Computed values

crystal  space group  case  theory  remark  result  measured
CdZnSSe  R3m, #160  biaxial ε∥ = +0.5%, (0001) plane  Stillinger-Weber (force field)  -  lowest zone-center optical phonon frequency (negative if imaginary) 93.50 1/cm  -
CoCu  R-3m, #166  at 10 GPa  DFT-PBEsol  -  D(E) averaged from about 0.2 eV below to about 0.2 eV above EF 0.974 states/eV per atom; average Fermi velocity 3.421 10⁵ m/s; DOS spin polarization near EF -63.65 %; maximum atom-resolved spin moment 1.488 μ_B; ΔH relative to Cmmm -62.00 meV/atom  -
AgO  P42/mmc, #131  -  DFT-PBEsol  -  lowest zone-center optical phonon frequency (negative if imaginary) 118.8 1/cm  -
β-MoGe2  I4/mmm  +1% biaxial strain in the (001) plane  DFT-PBE  -  lowest zone-center optical phonon frequency (negative if imaginary) 175.3 1/cm  -
Nb2CrSi6  C222, #21  -  DFT-PBE  -  lowest zone-center optical phonon frequency (negative if imaginary) 153.8 1/cm  -
WMoO6  P4/mmm  -  revPBE  -  volume 14.1 A^3/atom  -
Fe6Co5Ni  Pmmm, #47  -  DFT (LDA)  doubtful: it includes the strain energy of another functional's geometry  formation energy 0.11 eV per atom  -
Gd3MnPb3Bi2  P63/mcm  -  PBE+U  -  volume 27.8 A^3/atom  -
Mg4V2O9  P-3c1, #165  -  DFT-r2SCAN  doubtful: it includes the strain energy of another functional's geometry  formation energy -2.78 eV per atom  -
Sr2SnS4  Ama2, #40  uniaxially strained by -1% along [100]  DFT-r2SCAN  -  maximum distance from S to its first-shell neighbors 2.426 Å; average transverse strain 0.340 %  -
NbRu3O8  Cmmm  -  MACE-MPA-0 (machine-learned potential)  without LO-TO splitting  top zone-centre optical mode 643 1/cm  -
GeSi9  R3m  -3% biaxial strain in the (0001) plane  DFT (LDA)  doubtful  strain energy per atom 26.14 meV/atom  -
Sc4Ni3O6F6  I-43m, #217  -  PBE+U  -  lattice parameter along the a axis 8.100 Å  -
ordered SnS1.25Se0.75  Cm, #8  under uniaxial strain of -3.6% in the [010] direction, other dimensions fixed  HSE06@PBE  -  calculated minimum direct band gap 0.943 eV  unstrained SnS1.25Se0.75 (alloy, P-3m1): optical gap 1.71 eV (300 K, piezoreflectance)
niggliite (PtSn)  -  uniaxially strained by +1% along [1-100]  DFT-PBEsol  -  D(E) averaged from about 0.2 eV below to about 0.2 eV above EF 0.367 states/eV per atom; average Fermi velocity 9.699 10⁵ m/s; strain energy per atom 0.479 meV/atom; uniaxial stress (+ tensile, − compressive) 0.794 GPa  -
Hg4SSeTe2  Amm2, #38  -  DFT-r2SCAN  doubtful: it includes the strain energy of another functional's geometry  formation energy -0.18 eV per atom  -